Task: estimate the r2SCAN+rVV10 result for calcium metastannate in Pnma.
Answer: formation energy -2.58 eV per atom

Q: What does r²SCAN give for GaHg2CuS4 in I-4?
A: The formation energy is -0.46 eV per atom.

Task: estimate the r²SCAN result for InMg2CuS4 in Pmn21.
Answer: formation energy -1.14 eV per atom

Task: estimate the r2SCAN+D4 result for Ir2La4Cl in R-3m.
Answer: formation energy -1.14 eV per atom

Q: What does r2SCAN+U give for Cu6GdO8I in Fm-3m?
A: The formation energy is -1.20 eV per atom.

Task: estimate the GGA-PBEsol result for Pd4Ge in P-1.
Answer: formation energy -0.37 eV per atom

Q: What does r2SCAN+rVV10 give for HfTl2Se3 in P21/m?
A: The formation energy is -1.03 eV per atom.

Q: What does r2SCAN+rVV10 give for NbCu3Te4 in I-42m?
A: The formation energy is -0.11 eV per atom.

Q: What does r2SCAN+rVV10 give for SnSrO2 in Pmmn?
A: The formation energy is -2.19 eV per atom.

Q: What does r2SCAN+rVV10 give for Hf2Al in I4/mcm?
A: The formation energy is -0.31 eV per atom.

Task: estimate the r2SCAN+rVV10 result for η-Cu2Zr4O.
Answer: formation energy -1.00 eV per atom

Task: estimate the r²SCAN result for sodium metaphosphate in P-1.
Answer: formation energy -2.41 eV per atom
Experimentally, NaPO3 (phase not stated) has a formation enthalpy of -288.6 kcal/mol (298 K).

Q: What does r²SCAN give for D023 MnPd3 in I4/mmm?
A: The formation energy is -0.37 eV per atom.

Task: estimate the HSE result for Ga20Ag3LiS32 in I-42m.
Answer: formation energy -0.78 eV per atom

Task: estimate the r²SCAN result for NbIn8Sc7F48 in R-3.
Answer: formation energy -3.45 eV per atom

Q: What does r²SCAN give for Sn7InAg24 in Imm2?
A: The formation energy is 0.01 eV per atom.

Task: estimate the r2SCAN+U result for V5Li4O10 in P1.
Answer: formation energy -2.45 eV per atom

Task: estimate the r2SCAN+U+rVV10 result for Mo7TeBr16Cl8 in Cm.
Answer: formation energy -0.88 eV per atom

Q: What does r2SCAN+rVV10 give for ZnZr2 in I4/mmm?
A: The formation energy is -0.20 eV per atom.

Q: What does r2SCAN+rVV10 give for ordered CaSnAs1.5P0.5 in C2?
A: The formation energy is -0.61 eV per atom.

Q: What does r2SCAN+rVV10 give for Pd2AuBi in Fm-3m?
A: The formation energy is -0.20 eV per atom.

Task: estimate the r²SCAN result for SnCdSbAs in Cc.
Answer: formation energy -0.14 eV per atom

Q: What does HSE06+D3 give for SnCdSbP in Cc?
A: The formation energy is -0.05 eV per atom.

Q: What does r²SCAN give for VZr3Ba2F20 in P1?
A: The formation energy is -3.92 eV per atom.

Q: What does HSE give for cubic SrSnO3 in Pm-3m?
A: The formation energy is -2.24 eV per atom.

Task: estimate the r2SCAN+rVV10 result for BeAg2GeSe4 in I-4.
Answer: formation energy -0.40 eV per atom

Q: What does r²SCAN give for YZn3 in Pnma?
A: The formation energy is -0.41 eV per atom.
Measurements on it find a formation enthalpy of -160 kJ/mol, or -0.41 eV per atom (give or take 0.02, extrapolated from higher temperatures, at 298 K, from the vapour pressure of zinc).

Task: estimate the r²SCAN result for In5Rh6Mn in Cmmm.
Answer: formation energy -0.53 eV per atom

Task: estimate the r2SCANh result for Al8In23ScP32 in P-42m.
Answer: formation energy -0.51 eV per atom

Task: estimate the r²SCAN result for strontium hafnium oxide in Pnma.
Answer: formation energy -3.68 eV per atom
When it is measured, the formation enthalpy is -1784 kJ/mol (298 K, Kubaschewski's thermochemical tables).

Q: What does r2SCAN+D4 give for UBr3F in C2/m?
A: The formation energy is -2.20 eV per atom.

Q: What does r²SCAN give for RhNi2Ba2 in P-3m1?
A: The formation energy is -0.12 eV per atom.